DFT results

BaIrNiCu (space group R3m); r2SCAN meta-GGA; resistivity from phonons at 300 K (in the basal plane): 16.93 μΩ cm; resistivity from phonons at 300 K (along c): 63.77 μΩ cm; electron-phonon coupling constant λ: 0.261; electrons' mean free path at 300 K: 16.10 nm
Ti<sub>2</sub>N (space group P-31m); r2SCAN meta-GGA; resistivity from phonons at 300 K (in the basal plane): 105.8 μΩ cm; resistivity from phonons at 300 K (along c): 103.9 μΩ cm; electron-phonon coupling constant λ: 0.645; electrons' mean free path at 300 K: 1.968 nm
Ta<sub>2</sub>Mo<sub>4</sub>C<sub>3</sub>N<sub>3</sub> (space group P3m1); r2SCAN meta-GGA; resistivity from phonons at 300 K (in the basal plane): 19.70 μΩ cm; resistivity from phonons at 300 K (along c): 672.5 μΩ cm; electron-phonon coupling constant λ: 0.487; electrons' mean free path at 300 K: 6.680 nm
TaNbZnNi (space group P4mm); r2SCAN meta-GGA; resistivity from phonons at 300 K (in the basal plane): 35.23 μΩ cm; resistivity from phonons at 300 K (along c): 33.15 μΩ cm; electron-phonon coupling constant λ: 0.940; electrons' mean free path at 300 K: 3.747 nm
Au<sub>2</sub>NiIn (space group I-4m2); r2SCAN meta-GGA; resistivity from phonons at 300 K (in the basal plane): 14.56 μΩ cm; resistivity from phonons at 300 K (along c): 8.643 μΩ cm; electron-phonon coupling constant λ: 0.357; electrons' mean free path at 300 K: 9.140 nm
MoVB<sub>4</sub> (space group P6/mmm); r2SCAN meta-GGA; resistivity from phonons at 300 K (in the basal plane): 28.70 μΩ cm; resistivity from phonons at 300 K (along c): 23.89 μΩ cm; electron-phonon coupling constant λ: 1.167; electrons' mean free path at 300 K: 2.825 nm
Ta2V2CN3 (space group P3m1); r2SCAN meta-GGA; resistivity from phonons at 300 K (in the basal plane): 22.66 μΩ cm; resistivity from phonons at 300 K (along c): 270.1 μΩ cm; electron-phonon coupling constant λ: 0.332; electrons' mean free path at 300 K: 5.413 nm
TiZr<sub>5</sub>C<sub>3</sub> (space group R3); r2SCAN meta-GGA; resistivity from phonons at 300 K (in the basal plane): 33.15 μΩ cm; resistivity from phonons at 300 K (along c): 58.60 μΩ cm; electron-phonon coupling constant λ: 0.219; electrons' mean free path at 300 K: 6.814 nm
Sc<sub>3</sub>Sb<sub>2</sub>S (space group P-3m1); r2SCAN meta-GGA; resistivity from phonons at 300 K (in the basal plane): 33.88 μΩ cm; resistivity from phonons at 300 K (along c): 74.21 μΩ cm; electron-phonon coupling constant λ: 0.311; electrons' mean free path at 300 K: 6.417 nm
HfInSe (space group P4/nmm); r2SCAN meta-GGA; resistivity from phonons at 300 K (in the basal plane): 15.16 μΩ cm; resistivity from phonons at 300 K (along c): 190.2 μΩ cm; electron-phonon coupling constant λ: 0.457; electrons' mean free path at 300 K: 9.511 nm
delafossite PtCoO<sub>2</sub>; r2SCAN meta-GGA; resistivity from phonons at 300 K (in the basal plane): 2.359 μΩ cm; resistivity from phonons at 300 K (along c): 5067 μΩ cm; electron-phonon coupling constant λ: 0.067; electrons' mean free path at 300 K: 64.61 nm; vs expt.: resistivity 1.82 μΩ cm (in the basal plane, 295 K, ion-beam-patterned bars), resistivity 1.8 μΩ cm (delafossite 3R, single crystal, in the basal plane, 295 K, electrical transport)
Ta<sub>3</sub>MoAl<sub>2</sub>C<sub>2</sub> (space group P3m1); r2SCAN meta-GGA; resistivity from phonons at 300 K (in the basal plane): 14.23 μΩ cm; electron-phonon coupling constant λ: 0.361; electrons' mean free path at 300 K: 8.140 nm
Lu3SeS2 (space group P-3m1); r2SCAN meta-GGA; resistivity from phonons at 300 K (in the basal plane): 47.25 μΩ cm; resistivity from phonons at 300 K (along c): 52.79 μΩ cm; electron-phonon coupling constant λ: 0.983; electrons' mean free path at 300 K: 2.767 nm
TaTiGe (space group P-62m), keeping the ZrTiGe lattice; r2SCAN meta-GGA (remark: doubtful); resistivity from phonons at 300 K (in the basal plane): 197.5 μΩ cm; resistivity from phonons at 300 K (along c): 315.5 μΩ cm; electron-phonon coupling constant λ: 0.604; electrons' mean free path at 300 K: 1.534 nm
LaCuGa2Al (space group I-4m2), on the lattice of LaAgGa2Al; r2SCAN meta-GGA; resistivity from phonons at 300 K (in the basal plane): 21.57 μΩ cm; resistivity from phonons at 300 K (along c): 37.72 μΩ cm; electron-phonon coupling constant λ: 0.375; electrons' mean free path at 300 K: 9.094 nm
MoVCu<sub>2</sub>Ge<sub>4</sub> (space group P4mm); r2SCAN meta-GGA (remark: doubtful); resistivity from phonons at 300 K (in the basal plane): 68.74 μΩ cm
LuZr<sub>3</sub>Al<sub>8</sub> (space group P3m1); r2SCAN meta-GGA; resistivity from phonons at 300 K (in the basal plane): 30.28 μΩ cm; resistivity from phonons at 300 K (along c): 34.12 μΩ cm; electron-phonon coupling constant λ: 0.170; electrons' mean free path at 300 K: 9.239 nm
Hf<sub>2</sub>N (space group I4<sub>1</sub>/amd); r2SCAN meta-GGA; resistivity from phonons at 300 K (in the basal plane): 52.85 μΩ cm; resistivity from phonons at 300 K (along c): 40.65 μΩ cm; electron-phonon coupling constant λ: 0.561; electrons' mean free path at 300 K: 4.082 nm
ordered Ta<sub>0.5</sub>Nb<sub>0.5</sub>Mo (space group P4/mmm); r2SCAN meta-GGA; resistivity from phonons at 300 K (in the basal plane): 4.750 μΩ cm; resistivity from phonons at 300 K (along c): 4.997 μΩ cm; electron-phonon coupling constant λ: 0.279; electrons' mean free path at 300 K: 15.24 nm
WMoSi4 (space group P4/mmm); r2SCAN meta-GGA; resistivity from phonons at 300 K (in the basal plane): 15.69 μΩ cm; resistivity from phonons at 300 K (along c): 10.65 μΩ cm; electron-phonon coupling constant λ: 0.087; electrons' mean free path at 300 K: 42.32 nm
W5Cu (space group P4/mmm), on the lattice of Nb5Cu; DFT (PBEsol); resistivity from phonons at 300 K (in the basal plane): 44.35 μΩ cm; resistivity from phonons at 300 K (along c): 36.02 μΩ cm; electron-phonon coupling constant λ: 0.586; electrons' mean free path at 300 K: 4.425 nm
CaScB<sub>4</sub> (space group P6/mmm); r2SCAN meta-GGA; resistivity from phonons at 300 K (in the basal plane): 12.92 μΩ cm; resistivity from phonons at 300 K (along c): 136.2 μΩ cm; electron-phonon coupling constant λ: 0.294; electrons' mean free path at 300 K: 11.27 nm
MgTaGe (space group P4/nmm); r2SCAN meta-GGA; resistivity from phonons at 300 K (in the basal plane): 15.98 μΩ cm; resistivity from phonons at 300 K (along c): 208.0 μΩ cm; electron-phonon coupling constant λ: 0.328; electrons' mean free path at 300 K: 9.177 nm
Ta<sub>2</sub>Ru (space group P-3m1); r2SCAN meta-GGA; resistivity from phonons at 300 K (in the basal plane): 12.81 μΩ cm; resistivity from phonons at 300 K (along c): 11.03 μΩ cm; electron-phonon coupling constant λ: 0.264; electrons' mean free path at 300 K: 15.17 nm